First-principles data

Task: estimate the PBE0@PBE result for rhombohedral AlGaO3(0001) surface in R-3, no. 148 (thickness t = 17.9 Å).
Answer: calculated minimum direct band gap 6.086 eV
As measured, AlGaO3 (alloy, R-3c) has a band gap of 6.45 eV (film, XPS energy-loss onset).

Q: What does PBE+D3(BJ) give for YCl3 in C2/m?
A: The calculated minimum direct band gap is 4.624 eV.

Task: estimate the PBE+D3(BJ) result for monoclinic Al3Ga2Sb5(0 1 0) surface in Cm, no. 8 (thickness t = 4.4 Å).
Answer: calculated minimum direct band gap 1.425 eV

Q: What does HSE06@PBE give for trigonal Al2CS in P3m1, no. 156?
A: The calculated minimum direct band gap is 3.156 eV.

Task: estimate the DFT-PBE result for InAlO3 in R3c.
Answer: calculated minimum direct band gap 2.486 eV

Q: What does DFT-PBE give for orthorhombic AlAs5Ga4 in Imm2, no. 44?
A: The calculated minimum direct band gap is 0.625 eV.
In experiments on Al0.2Ga0.8As (alloy, F-43m), the band gap is 1.76 eV (film, low temperature, -400 mV bias, photocurrent onset).

Q: What does HSE06@PBE give for a (11-20)-oriented film of gallium phosphide (approx. thickness 8 Å, N instead of the outermost P)?
A: The calculated minimum direct band gap is 1.808 eV.

Task: estimate the HSE06@PBE result for a (0001)-oriented film of gallium oxide (approximately 9 Å thick).
Answer: calculated minimum direct band gap 4.372 eV

Q: What does HSE06@PBE give for tetragonal rutile tin dioxide(0 0 1) surface (thickness t = 9.7 Å)?
A: The calculated minimum direct band gap is 2.017 eV.
In the lab, bulk SnO2 (tetragonal, P42/mnm) shows a band gap of 3.6 eV.

Task: estimate the DFT-PBE result for monoclinic InO3Sc in C2/m, no. 12.
Answer: calculated minimum direct band gap 2.647 eV

Task: estimate the HSE06@PBE result for a (001)-oriented film of potassium fluoride (approx. thickness 14 Å, Ag instead of the outermost K).
Answer: calculated minimum direct band gap 4.527 eV

Q: What does rev-vdW-DF2 give for the (11-20) surface of SrIn2P2 in P63/mmc (8.3 Å film)?
A: The calculated minimum direct band gap is 0.404 eV.